DFT results

| crystal | symmetry | system | functional | remark | result | experiment |
|---|---|---|---|---|---|---|
| cubic antiperovskite Ca3SnO | - | at 2 gigapascals | mBEEF | - | calculated electronic band gap 0.2 eV | - |
| cubic SnHg3S4 | P-43m | - | DFT (PBEsol) | doubtful | static relative permittivity 19 | - |
| La2Pd3PtAgGa3 | Cm | -2% biaxial strain in the (001) plane | HSE06 hybrid DFT | - | density of states N(E) averaged over approximately EF ± 0.4 eV 0.377 states/eV per atom | - |
| SrIr2Si2 | I4/mmm | -3% uniaxial strain along [100] | r2SCAN meta-GGA | - | mean atomic volume 18 A^3/atom | - |
| Hf2ZrSn2S10 | P-3m1 | - | r²SCAN+D3(BJ) | - | effective mass of electrons 0.75 m_e | - |
| tetragonal Y2Mn3OsSi4 | P-4m2 | - | DFT (PBEsol) | - | density of states N(E) averaged over approximately EF ± 0.2 eV 0.386 states/eV per atom; spin polarization near the Fermi level 0.29 %; Hill-averaged shear modulus GH 84.38 GPa; aggregate Young's modulus Y (VRH) 214.0 GPa; elastic stiffness c11 232.7 GPa; elastic stiffness c12 126.9 GPa | - |
| monoclinic BaSr2S3 | C2/c | - | MACE-MPA-0 (machine-learned potential) | - | Hill-averaged shear modulus GH 29.30 GPa; aggregate Young's modulus Y (VRH) 72.17 GPa; Γ-point frequency of the computational cell's topmost phonon branch 229.8 cm-1; energy relative to the ordered Immm structure -0.644 meV atom⁻¹; ν (Hill average) 0.232; vL (polycrystal) 4.711 km/s | - |
| monoclinic HFeOSe | Pm | - | r2SCAN meta-GGA | - | net spin moment 0.1 Bohr magnetons per atom | - |
| tetragonal CrCuAl | I4mm | - | MACE-MPA-0 (machine-learned potential) | not the ground state; doubtful: it relaxed to a cell whose proportions differ from the given one's by over 8% | elastic stiffness c44 101.7 GPa; ν (Hill average) 0.324; vL (polycrystal) 5.016 km/s; vt (polycrystal) 2.557 km/s; Debye temperature derived from elastic moduli 364.6 K | - |
| h-ZrRuP | - | (11-20)-plane biaxial strain: +1%, cell clamped out of plane | r2SCAN meta-GGA | doubtful: the average over energy may be far from the value at the Fermi level itself, and can even change the other way | density of states N(E) averaged over approximately EF ± 0.2 eV 0.614 states/eV per atom | - |
| hexagonal WSe2 | P-6m2 | at 1.5 gigapascals | DFT-LDA | - | calculated electronic band gap 0.9 eV | WSe2 (phase not stated) at ambient pressure: band gap = 1.2 eV (multilayer, approximate) |
| AlS2 | P-1 | on the lattice of GaS2 | PET-OMat-S+D3(BJ) (machine-learned potential) | doubtful: it relaxed to a cell whose proportions differ from the given one's by over 8% | Hill-averaged shear modulus GH 14.39 GPa; aggregate Young's modulus Y (VRH) 35.10 GPa; ν (Hill average) 0.219 | - |
| rhombohedral Rh | R-3m | at 6 gigapascals | TASK | - | calculated electronic band gap 0.0 eV | Rh (phase not stated) at ambient pressure: band gap = 0 eV (a metal, no gap) |
| tetragonal Rb2HCl | P4/mmm | - | rVV10 | - | lowest zone-center optical phonon frequency (negative if imaginary) 34.96 cm-1 | - |
| MgSc3O | Cmcm | - | SevenNet-0 (machine-learned potential) | doubtful: it relaxed to a cell whose proportions differ from the given one's by over 8% | Debye temperature derived from elastic moduli 437.3 K | - |
| tetragonal ordered InAs0.5Sb0.5 | P4/nmm | orthorhombic Pmmn starting cell | v2-sregTM | - | calculated electronic band gap 0.0 eV | InAs0.5Sb0.5 (alloy, zinc blende, F-43m): band gap = 0.11 eV (film, 5 K, magneto-infrared transmission) |
| monoclinic MoP2 | C2/m | - | optB86b-vdW | doubtful: it includes the strain energy of another functional's geometry | E − E(Cmc21) 28.41 meV atom⁻¹ | - |
| orthorhombic TiTaGe2Si2 | F222 | - | optB88-vdW | - | formation enthalpy -0.2 eV per atom | - |
| tetragonal Ca3PbSe4 | P4/mmm | - | MACE-MPA-0 (machine-learned potential) | - | mean atomic volume 28 A^3/atom | - |
| monoclinic Ta2NbW2Al4 | C2/m | - | r2SCAN meta-GGA | - | calculated electronic band gap 0.0 eV | - |
| MgCoCl3I | P1 | - | DFT (PBEsol) | - | net spin moment 0.5 Bohr magnetons per atom | - |
| cubic TiS2 | Fd-3m | - | DFT-LDA | - | mean atomic volume 18 A^3/atom | TiS2 (C2/m): volume = 39.12 Å³/atom (diffraction) |
| tetragonal ordered Ge0.5Si0.5O2 | I41md | (001) in-plane biaxial strain of +1.5% | DFT (PBEsol) | - | lowest zone-center optical phonon frequency (negative if imaginary) 188.6 cm-1; average high-frequency dielectric constant 3.944; n∞ (orientational average) 1.986; signed birefringence (nε − nω) 0.060 | - |
| NaAg2PCl6 | R3 | - | rev-vdW-DF2 | - | hole effective mass (harmonic mean over directions) 1.152 m_e | - |